ZnTa3N in Cmcm
functional: SevenNet-l3i5 (machine-learned potential)
incompressibility: 191 GPa

RuMo15 in Pm-3m
functional: PET-OMat-S (machine-learned potential)
incompressibility: 246 GPa

Sr2Mg2ZnCu3Si4 in Cm
functional: r2SCAN
incompressibility: 72 GPa

ilmenite-type magnesium metastannate in R-3
functional: r2SCAN
incompressibility: 162 GPa

Na2H2Te in C2/c
functional: AM05
incompressibility: 19 GPa

KAuH3 in I4/mmm
functional: r2SCAN
incompressibility: 19 GPa

Al5CuRu4 in P4/mmm
functional: MACE-MPA-0 (machine-learned potential)
incompressibility: 171 GPa

PtKH3 in P63/mmc
functional: PET-OMat-S (machine-learned potential)
incompressibility: 29 GPa

SnGaNi2Fe4 in P-4m2
functional: SevenNet-l3i5 (machine-learned potential)
remark: doubtful: it relaxed to a cell whose proportions differ from the given one's by over 8%
incompressibility: 153 GPa

Mg2GeTe4 in I-42m
functional: WC
remark: doubtful: the differences between the cells may be largely numerical noise or rounding
incompressibility: 23 GPa

HfScMg in I4mm
functional: PBEsol
incompressibility: 65 GPa

CaTa2O6 in P4/mmm
functional: MACE-MPA-0 (machine-learned potential)
incompressibility: 195 GPa

InLi8 in I4/mmm
functional: PET-OMat-S (machine-learned potential)
remark: doubtful: it relaxed to a cell whose proportions differ from the given one's by over 8%
incompressibility: 17 GPa

LiSnH in P21/m
functional: PBEsol
incompressibility: 26 GPa

AlCo7 in Fm-3m
functional: r2SCAN
incompressibility: 193 GPa

ordered Hg0.25Zn0.75S0.5Se0.5 in Pmm2
functional: Stillinger-Weber (force field)
incompressibility: 70 GPa

PtCo4Ti5 in P4/mmm
functional: EAM (force field)
remark: doubtful: it relaxed to a cell whose proportions differ from the given one's by over 8%
incompressibility: 144 GPa

Ir3Ru7 in P-6m2
functional: PET-OMat-S (machine-learned potential)
incompressibility: 313 GPa

GaCuMn2N in P4/mmm
functional: PET-OMat-S (machine-learned potential)
remark: not the ground state
incompressibility: 147 GPa

PbCa2Cl6 in P-31m
functional: PET-OMat-S+D3(BJ) (machine-learned potential)
incompressibility: 17 GPa

Ta4WCr3N4 in Amm2
functional: PBEsol
incompressibility: 329 GPa

cubic magnesium stannide
functional: PET-OMat-S (machine-learned potential)
incompressibility: 38 GPa
expt.: bulk modulus = 41.3 GPa (single crystal, from measured single-crystal elastic constants)

CdF2 in Pnma, on the lattice of CaF2
functional: PBEsol
incompressibility: 80 GPa
expt.: unstrained CdF2 (Fm-3m): bulk modulus = 106 GPa

kesterite Cu2ZnSiS4 in I-4
functional: r2SCAN
incompressibility: 86 GPa

ordered PdSe0.5S1.5 in P21
functional: rVV10
incompressibility: 46 GPa

Al2Co2Y in I4/mmm
functional: r2SCAN
incompressibility: 126 GPa

IrAgCs2Cl6 in Fm-3m
functional: SevenNet-l3i5 (machine-learned potential)
incompressibility: 29 GPa

Y2S2Se in C2
functional: MACE-MPA-0+D3(BJ) (machine-learned potential)
incompressibility: 45 GPa

CuPdZr2 in P4/mmm
functional: PBEsol
incompressibility: 142 GPa

MoNi3 in Pmmn
functional: PET-OMat-S (machine-learned potential)
incompressibility: 226 GPa

PdScLiGe in P4222
functional: PET-OMat-S (machine-learned potential)
incompressibility: 82 GPa

CrMoV2N4 in P-6m2
functional: PBEsol
incompressibility: 363 GPa